First-principles data

formula & space group & case & functional & calculated band gap [eV] & experiment \\
\hline
NbTe2Br2 & P-1 & +1.5% biaxial strain in the (001) plane & M06-HF & 5.91 & - \\
tetragonal ordered TaGe$_{0.5}$Si$_{1.5}$ & P4/nmm, No. 129 & - & TM & 0.00 & TaGe0.5Si1.5 (alloy): band gap = 0 eV (metallic, no gap) \\
tetragonal BaNiSn$_{3}$ & I4mm, No. 107 & +1% biaxial strain in the (001) plane & r2SCAN & 0.00 & - \\
orthorhombic FI$_{3}$ & Cmc2$_{1}$, No. 36 & - & HSE06+D3 & 2.15 & - \\
trigonal CdIr$_{2}$Sn$_{2}$ & P$\bar{3}$m1, No. 164 & +2% biaxial strain in the (0001) plane & HISS & 0.00 & - \\
monoclinic Br$_{3}$In & C2/m, No. 12 & - & r²SCAN+D3(BJ) & 3.06 & - \\
tetragonal Al$_{5}$CoY & P4/mmm, No. 123 & +3% uniaxial strain along [100] & OFR2 & 0.00 & - \\
rhombohedral MnS$_{2}$ & R$\bar{3}$m, No. 166 & - & HSE06 & 0.51 & MnS2 (Pa-3): band gap = 2.0 eV (approximate value quoted from Zhou et al.) \\